At the r2SCAN level, the palladium sulfide Pd16S7 (space group No. 217) shows a cell volume per atom of 15.8 Å³/atom. As measured, Pd16S7 (I-43m) has a volume of 15.48 Å³/atom (diffraction). According to HSEsol, the scandium molybdenum rhenium oxide Sc15Mo8ReO48 (space group No. 42) has a cell volume per atom of 11.3 Å³/atom. At the r2SCAN+rVV10 level, the mercury indium selenide HgIn2Se3 (space group No. 12) shows a cell volume per atom of 31.3 Å³/atom. According to r2SCAN, the manganese indium molybdenum oxide MnIn17Mo3O36 (space group No. 1) has a cell volume per atom of 12.2 Å³/atom. According to r2SCAN, CuZn3InS5 (space group C2221) has a cell volume per atom of 20.2 Å³/atom. According to r2SCAN+U, Mo2O4(PO4) (space group No. 19) has a cell volume per atom of 13.7 Å³/atom. According to HSE06, the lanthanum yttrium copper oxide La7YCu16O32 (space group No. 5) has a cell volume per atom of 11.9 Å³/atom. According to r2SCAN, the scandium titanium nitride Sc5TiN6 (space group No. 2) (no spin) has a cell volume per atom of 11.0 Å³/atom. According to r2SCAN, the barium thorium oxide Ba2ThO4 (space group No. 61) has a cell volume per atom of 20.0 Å³/atom. At the r2SCANh level, the calcium bismuth tantalum oxide Ca8BiTa11O38 (space group No. 3) shows a cell volume per atom of 13.7 Å³/atom. According to r2SCAN, SrTe3O8 (space group P42/m) has a cell volume per atom of 13.3 Å³/atom. As measured, it has a volume of 13.15 Å³/atom (295 K, diffraction). At the r2SCAN level, ScSiS3 (space group No. 162) shows a cell volume per atom of 22.4 Å³/atom. According to r2SCAN+U+rVV10, CuC3H2O4·H2O (space group No. 31) has a cell volume per atom of 10.3 Å³/atom. At the r2SCAN level, the lanthanum manganese iron silicide La2Mn3FeSi4 (space group No. 115) shows a cell volume per atom of 17.9 Å³/atom. At the r2SCAN level, the scandium aluminum oxide Sc3AlO (space group No. 221) shows a cell volume per atom of 16.7 Å³/atom. At the r2SCAN level, Ag2MgGeS4 (space group No. 7) shows a cell volume per atom of 22.4 Å³/atom. According to r2SCAN, intermetallic MgHf (space group No. 129) has a cell volume per atom of 22.5 Å³/atom. At the r2SCAN level, the titanium tantalum carbide Ti2Ta2C3 (space group No. 166) shows a cell volume per atom of 11.7 Å³/atom. At the r2SCAN level, intermetallic FeRh7 (space group No. 225) shows a cell volume per atom of 13.6 Å³/atom. According to r2SCAN+U, triclinic iron orthovanadate (space group No. 2) has a cell volume per atom of 13.0 Å³/atom. Experiment gives it a volume of 12.85 Å³/atom (diffraction). At the rev-vdW-DF2 level, LaAsSe4 (space group P-1) shows a cell volume per atom of 28.4 Å³/atom. According to r2SCAN, the niobium iron silicide Nb4FeSi (space group No. 124) has a cell volume per atom of 16.2 Å³/atom. According to r2SCAN, intermetallic YThIr2 (space group No. 225) has a cell volume per atom of 21.5 Å³/atom. At the r2SCAN level, the samarium silver nitride Sm3AgN (space group No. 74) shows a cell volume per atom of 23.3 Å³/atom. At the r2SCAN level, the nickel zinc antimonide Ni5Zn2Sb (space group No. 139) shows a cell volume per atom of 12.1 Å³/atom. According to r2SCAN, the strontium praseodymium tin carbide SrPr4Sn15C (space group No. 123) (no spin) has a cell volume per atom of 26.5 Å³/atom. According to r2SCAN, SmErO3 (space group Pnma) has a cell volume per atom of 14.2 Å³/atom. At the r2SCAN level, intermetallic FeGa (space group No. 221) (no spin) shows a cell volume per atom of 11.6 Å³/atom. In the lab, FeGa (R-3m) shows a volume of 13.33 Å³/atom (diffraction). At the r2SCAN level, the calcium nickel phosphide CaNi10P6 (space group No. 62) shows a cell volume per atom of 12.8 Å³/atom. At the r2SCAN level, the sodium strontium manganese nitride Na3SrMnN3 (space group No. 162) shows a cell volume per atom of 18.3 Å³/atom. According to r2SCAN, the zirconium palladium phosphide ZrPd2P2 (space group No. 164) has a cell volume per atom of 16.6 Å³/atom. At the HSE06 level, LiScGeO4 (space group No. 62) shows a cell volume per atom of 11.3 Å³/atom.